rhombohedral Tl2Pd9Gd in R-3m, no. 166
functional: PBE+U
volume per atom: 18.6 A^3/atom

orthorhombic Fe2LuGeC in Cmcm, no. 63
functional: PBE
highest spin moment of any atom: 0.980 μB

wurtzite AlAs in P63mc, +2% biaxial strain in the (0001) plane
functional: PBE
strain energy per atom: 8.514 meV atom⁻¹
half-trace of the in-plane stress tensor (compression negative): 2.868 GPa

orthorhombic CoRhRu2 in Pmm2, no. 25, +3% biaxial strain parallel to (001)
functional: PBEsol
net magnetization: 0.00 Bohr magnetons per atom

Pb2TiSnO6 in P4/mmm
functional: PBE
theoretical band-gap energy: 1.71 eV

cubic NaK2AsCl6 in Fm-3m, no. 225
functional: r2SCAN
harmonic mean of the directional hole effective masses: 2.296 m_0

TiTaRuCo in Pmmm
functional: PBEsol
N(E) within ~0.2 eV of E_F: 0.758 states/eV per atom
mean carrier speed at the Fermi energy: 3.382 10⁵ m/s
spin polarisation in the vicinity of the Fermi level: 22.57 %
modulus of rigidity (Hill average): 81.36 GPa
Young's modulus E in the Hill approximation: 218.0 GPa
highest spin moment of any atom: 1.202 μB

monoclinic ordered GeSe0.5Te0.5 in Cm, no. 8
functional: r2SCAN
volume per atom: 25.8 A^3/atom

tetragonal Al2BiLaO6 in P4/nbm, no. 125
functional: PBE
harmonic mean of the directional hole effective masses: 1.035 m_0
Γ-point frequency of the computational cell's topmost phonon branch: 722.4 cm^-1
energy per atom referenced to the I-42m atomic arrangement: 3.720 meV atom⁻¹

purple gold (Al2Au), uniaxially strained by +0.8% along [001]
functional: PBEsol
remark: without LO-TO splitting
highest phonon wavenumber at q = 0 (without LO–TO splitting): 271 cm^-1

trigonal CdGeSb2Te5 in P3m1, no. 156, -0.75% biaxial strain parallel to (0001)
functional: rev-vdW-DF2
strain perpendicular to the (0001) plane: 0.816 %

monoclinic ordered Sn0.5Si0.5O2 in Pc, no. 7, uniaxially strained by +3% along [010]
functional: PET-MAD-S 1.6 (machine-learned potential)
volume per atom: 17.7 A^3/atom

tetragonal Ni4CoSi10 in I4/mmm, no. 139, +0.5% biaxial strain parallel to (001)
functional: PBEsol
volume per atom: 13.0 A^3/atom

tetragonal Ge in P4_32_12, no. 96
functional: Tersoff (force field)
volume per atom: 21.8 A^3/atom
experiment: volume 20.45 Å³/atom (diffraction)

Ge3C in P3m1, +1.12% shear strain between [11-20] and [1-100]
functional: MACE-MPA-0 (machine-learned potential)
strain energy per atom: 0.193 meV atom⁻¹
τ: 0.323 GPa

orthorhombic NiRuCo2 in Cmmm, no. 65
functional: PBEsol
mass per unit volume: 10.31 g/cm³
⟨d_NN⟩: 2.505 Å
a: 5.010 Å
unit cell dimension b: 7.121 Å
c-axis lattice parameter: 2.506 Å
average of the 12 shortest interatomic distances from the Ru site: 2.510 Å

CaCuSe2 in P4/mmm
functional: PBEsol
C13: 24.24 GPa
C33: 57.90 GPa
C44: 9.59 GPa
Poisson's ratio (Hill): 0.360
longitudinal acoustic velocity (polycrystalline average): 3.978 km s⁻¹
S-wave velocity of the polycrystalline material: 1.860 km s⁻¹

rhombohedral Co3RuSi8 in R-3m, no. 166, uniaxially strained by +2.4% along [1-100]
functional: r2SCAN
N(E) within ~0.4 eV of E_F: 0.349 states/eV per atom

R-Nb2O5
functional: PBEsol
volume per atom: 13.9 A^3/atom
experiment: volume 14.64 Å³/atom (diffraction)

trigonal MoW3SSe7 in P3m1, no. 156
functional: PBE+D3(BJ)
theoretical smallest direct gap: 1.136 eV

trigonal Pt2HfSeTe5 in P3m1, no. 156
functional: r2SCAN
N(E) within ~0.2 eV of E_F: 0.238 states/eV per atom

fcc Ir in Fm-3m
functional: r2SCAN
bulk modulus K: 365 GPa
experiment: bulk modulus 357 GPa

cubic InNi2Ti in Fm-3m, no. 225, +0.75% biaxial strain parallel to (001)
functional: MACE-MPA-0 (machine-learned potential)
strain energy per atom: 0.452 meV atom⁻¹
half-trace of the in-plane stress tensor (compression negative): 0.690 GPa

wurtzite ZnO in P6_3mc, no. 186, +2% [0001] uniaxial strain, lateral dimensions fixed
functional: PBE
strain energy per atom: 2.837 meV atom⁻¹
uniaxial tensile stress (negative in compression): 3.961 GPa